Computed values

crystal, symmetry, case, measured, theory, result
monoclinic gadolinium niobate(110) surface, C2/c, 14.4 Å slab, "GdNbO4 (C2/c): optical gap = 4.93 eV (from a fit that allows for excitons, at an unstated temperature, by diffuse reflectance, on a powder)", DFT (PBEsol), computed electronic band gap 2.87 eV
tetragonal As₄Ga₂MgSn, I4̄2m, -, -, B1WC, volume 24.6 Å^3/atom